Q: What does r2SCAN+rVV10 give for LaThSb in P4/nmm?
A: The volume is 32.2 Å³/atom.

Q: What does DFT (r2SCAN) give for Li2CaN2 in I4/mmm?
A: The volume is 9.6 Å³/atom.

Q: What does r2SCAN+U give for Li<sub>2</sub>CrCl<sub>3</sub>F in C2/m, No. 12?
A: The volume is 18.1 Å³/atom.

Q: What does r2SCAN+rVV10 give for Rb<sub>2</sub>Lu<sub>2</sub>TeS<sub>3</sub> in R3m, No. 160?
A: The volume is 27.9 Å³/atom.

Task: estimate the DFT (r2SCAN) result for Cs3LuF6 in P21/c.
Answer: volume 23.4 Å³/atom

Task: estimate the DFT (r2SCAN) result for cotunnite HfO2 in Pnma.
Answer: volume 9.8 Å³/atom
In the lab, HfO2 (P21/c) shows a volume of 11.53 Å³/atom (diffraction).

Q: What does hybrid DFT (HSE06) give for orthorhombic perovskite sodium tantalate in Pnma, No. 62?
A: The volume is 11.8 Å³/atom.
In the lab, NaTaO3 (Pnma) shows a volume of 12.54 Å³/atom (diffraction).

Task: estimate the r2SCAN+rVV10 result for NaPbNbTcO<sub>6</sub> in P1, No. 1.
Answer: volume 12.2 Å³/atom

Q: What does DFT (r2SCAN) give for K<sub>2</sub>NaOsO<sub>6</sub> in Fmm2, No. 42?
A: The volume is 14.5 Å³/atom.

Q: What does r2SCAN+rVV10 give for HgSe<sub>6</sub>Br<sub>2</sub> in C2/m, No. 12?
A: The volume is 27.6 Å³/atom.

Task: estimate the r2SCAN+U+rVV10 result for Cs<sub>2</sub>NbVBr<sub>6</sub> in P-6m2, No. 187.
Answer: volume 31.2 Å³/atom

Q: What does r2SCAN+rVV10 give for FeTiF<sub>6</sub> in R-3, No. 148?
A: The volume is 12.5 Å³/atom.

Task: estimate the DFT (r2SCAN) result for La<sub>2</sub>Co<sub>3</sub>Ga in R-3m, No. 166.
Answer: volume 18.4 Å³/atom

Q: What does DFT (r2SCAN) give for VRuPd<sub>2</sub> in P4/mmm, No. 123?
A: The volume is 14.1 Å³/atom.

Q: What does DFT (r2SCAN) give for Sr<sub>2</sub>RhAs in Cmcm, No. 63?
A: The volume is 24.5 Å³/atom.

Q: What does hybrid DFT (HSE06) give for CsGeI<sub>3</sub> (cesium germanium iodide) in R3m, No. 160?
A: The volume is 42.2 Å³/atom.
In the lab, it shows a volume of 42.79 Å³/atom (293 K, diffraction).